DFT results

Crystal, Space group, Case, Method, Remark, Cell volume per atom [A^3/atom], measured
Ti8CN3, C222, -, PET-MAD-S 1.6 (machine-learned potential), -, 12.8, -
TlAlO2, #227, -, PBEsol, -, 16.0, TlAlO2 (R-3m): volume = 14.90 Å³/atom (diffraction)
GeSc2SeTe3, #44, +4.5% biaxial strain in the (100) plane, MACE-MPA-0 (machine-learned potential), -, 30.8, -
211 MAX phase V2AlC, -, at 3 GPa, PET-OMAD-S (machine-learned potential), -, 11.5, -
YPtSb, F-43m, +2% biaxial strain in the (001) plane, r²SCAN+SOC, -, 24.3, unstrained YPtSb (F-43m): volume = 23.05 Å³/atom (diffraction)
2H-WS2, -, -1.5% uniaxial strain along [11-20], SevenNet-l3i5+D3(BJ) (machine-learned potential), -, 17.4, unstrained WS2 (P63/mmc): volume = 17.68 Å³/atom (diffraction)
HfSiC2, P3m1, -, SevenNet-0 (machine-learned potential), -, 13.0, -
LaSi6, #125, -, PBEsol, -, 17.6, -
cubic double perovskite Sr2CdWO6, -, -, r²SCAN, -, 13.9, -
h-BN, -, -1% uniaxial strain along [1-100], GFN1-xTB (tight binding), -, 9.1, unstrained BN (P63/mmc): volume = 9.04 Å³/atom (diffraction)
α-Si3N4, -, -, PET-MAD-S 1.6 (machine-learned potential), -, 10.4, volume = 10.49 Å³/atom (diffraction)
PbZn4Se5, #160, -, PBEsol, -, 24.8, -
HfZrSnO6, #156, -, PBEsol, -, 10.8, -
VSi, #65, -, PBE, -, 13.0, -
BeCe2As2Te, P-6m2, at 1.5 GPa, PBEsol, -, 29.8, -
ordered Si1.5Ge0.5C, #119, -, PET-MAD-S 1.6 (machine-learned potential), -, 13.5, -
NbSTe, #216, -, PBEsol, -, 23.9, -
CoPtSi2, #25, -, PBE, -, 13.1, -
tetragonal BaTiO3, -, -3% biaxial strain in the (100) plane, rigid-ion Morse (force field), doubtful, 12.5, unstrained BaTiO3 (P4mm): volume = 12.86 Å³/atom (diffraction)
ordered Ta0.25Nb0.75N, #12, at 5 GPa, r²SCAN, -, 10.6, -
AlBN2, #25, at 2 GPa, rev-vdW-DF2, -, 11.1, -
Rb2PtGe2, #164, -, PET-OMat-S (machine-learned potential), -, 43.4, -
calcite-type GaBO3, -, -, PBEsol, -, 8.6, "volume = 8.53 Å³/atom (100 K, diffraction)"
spinel Sn3N4, #227, at 6 GPa, LDA, -, 12.4, -